DFT results

Compound, Space group, Functional, Volume [Å³/atom], experiment
orthorhombic LiCuVO₄, Imma, DFT-PBEsol, 10.1, volume 10.29 Å³/atom (diffraction)